Calculated properties

crystal; symmetry; system; functional; remark; volume [Å^3/atom]; observed
SnPtS4; P-3m1; +2% biaxial strain in the (0001) plane; PET-OMAD-S+D3(BJ) (machine-learned potential); doubtful: it relaxed to a cell whose proportions differ from the given one's by over 8%; 18.4; -
kalsilite (KAlSiO4); P63; +1% biaxial strain in the (0001) plane; PET-OMat-S (machine-learned potential); -; 15.2; unstrained KAlSiO4 (P63): volume 14.32 Å³/atom (diffraction)
HfZrSi2O8; I-4m2; uniaxially strained by -1.2% along [100]; PET-MAD-S 1.6 (machine-learned potential); -; 10.8; -
cinnabar-type CdTe; -; biaxially strained by -1.5% in the (0001) plane; MACE-MPA-0 (machine-learned potential); -; 31.6; unstrained CdTe (F-43m): volume 34.01 Å³/atom (diffraction)
Hf6NiSb2; P-62m; +0.5% biaxial strain in the (0001) plane; PET-OMat-S (machine-learned potential); -; 20.9; -
Mo-Al compound MoAl2; Fm-3m; -; AM05; doubtful; 18.2; -
tin bismuth telluride (SnBi2Te4); I-4m2; at 2 GPa; GGA-PBE; -; 34.2; -
SrSiS3; R3m; -; rev-vdW-DF2; -; 20.8; -